compound	space group	case	method	atomic volume [Å3/atom]	experiment
Hf-Au-In compound Hf3Au4In5	P-43m	-	r2SCAN	22.5	-
Ge2Si	Imma	-	r2SCAN	21.8	-
Mg2HfV	P4/m	-	r2SCAN	20.1	-
SrScRhS4	P21/m	no spin	r2SCAN	20.0	-
BaSbS3	P2_1/c	-	vdW-DF-cx	26.3	-
HfK5O3N	P4/nmm	-	r2SCAN	27.7	-
copper molybdenum oxide CuMoO3	P1	-	r2SCAN	13.5	-
Mn-Cu-Al compound Mn2CuAl3	P-3m1	no spin	r2SCAN	12.2	-
CuSi2O5	C2/m	-	r²SCAN+U+rVV10	14.3	-
barium zinc titanium nitride Ba3ZnTiN4	Pnna	no spin	r2SCAN	18.4	-
strontium lutetium oxide Sr2Lu2O5	Pbam	-	r2SCAN	14.9	-
ZrSi2N4	R-3m	-	r2SCAN	11.3	-
K6CaPbSc4S12	P-1	-	HSE06	24.0	-
Na-Zn-Bi compound NaZnBi6	R3m	-	r2SCAN	33.4	-
gallium aluminum boride Ga2AlB3	P-1	-	r2SCAN	12.7	-
MnMo3N2	Imm2	-	r2SCAN	11.7	-
AlSr2SbO5	Pca2_1	-	r2SCAN	15.8	-
Al4Ni3Tc7V7B14	Amm2	-	r2SCAN	9.9	-
ordered PdSe0.5S0.5	P2/m	-	r²SCAN+rVV10	18.5	-
BePtSe3	C2/m	-	r²SCAN+rVV10	21.0	-
L12 AlTi3	-	-	r2SCAN	16.6	AlTi3 (P63/mmc): volume 16.72 Å³/atom (300 K, diffraction)
TlFeO(CO3)	P21/c	-	r²SCAN+U	13.5	-
barium copper sulfide BaCu2S2	P2_1/c	-	r2SCAN	21.3	BaCu2S2 (Pnma): volume 19.51 Å³/atom (diffraction)
ScIn3S6	P3m1	-	r²SCAN+rVV10	23.4	-
manganese silicide MnSi2	P4/mmm	-	r2SCAN	12.8	-
copper magnesium rhodium oxide Cu4MgRh3O8	R-3m	-	r2SCAN	11.5	-
YS2	P21/c	-	r²SCAN+rVV10	20.0	-
nickel indium oxide NiIn2O5	P-1	-	r²SCAN+U	11.7	-
barium iron nitride BaFe2N2	Ibam	no spin	r2SCAN	16.4	-
Ni-Pt-Cd compound NiPt2Cd	P4/mmm	-	r2SCAN	15.1	-
nickel cobalt scandium fluoride NiCoScF7	Cc	-	r²SCAN+U	12.1	-
ScY2O3N	R3m	-	r2SCAN	14.8	-